Simulation summary

compound	symmetry	case	method	remark	result	observed
rhombohedral CsScS2	R-3m	-	WC	-	effective mass of electrons 0.53 mₑ	-
cubic VCr3	Fm-3m	-	PET-OMAD-S (machine-learned potential)	without LO-TO splitting	maximum zone-center phonon frequency (no LO-TO splitting) 298 cm⁻¹	-
rhombohedral zirconium ditelluride	R-3m	-	HSE06+D3(BJ)	-	electronic DOS in a window of about ±0.2 eV centered on the Fermi energy 0.202 states/eV per atom; ⟨v_F⟩ 5.924 10⁵ m/s	-
tetragonal CsAgCl2	P4/nmm	-	DFT-LDA	-	volume 28.0 A^3/atom	CsAgCl2 (Cmcm): volume 29.84 Å³/atom (diffraction)
LiVOsGe	F-43m	-	PET-MAD-S 1.6 (machine-learned potential)	without LO-TO splitting	maximum zone-center phonon frequency (no LO-TO splitting) 425 cm⁻¹	-
Sr2ZnO2Cl2	I4/mmm	-	BLYP	-	ΔE_f -2.48 eV/atom	-
cubic Hf2RuCu	Fm-3m	+1.6% uniaxial strain along [110], other dimensions held	DFT (r2SCAN)	without LO-TO splitting	maximum zone-center phonon frequency (no LO-TO splitting) 159 cm⁻¹	-
hexagonal Zr6BSi2	P-62m	on the lattice of Ti6BSi2	DFT (PBEsol)	-	phonon-induced electrical resistivity parallel to the basal plane at 300 K 102.8 μΩ·cm; e-ph resistivity at 300 K (I ∥ c) 32.45 μΩ·cm; e-ph coupling constant 0.808; electronic mean free path ℓ at 300 K 2.138 nm	-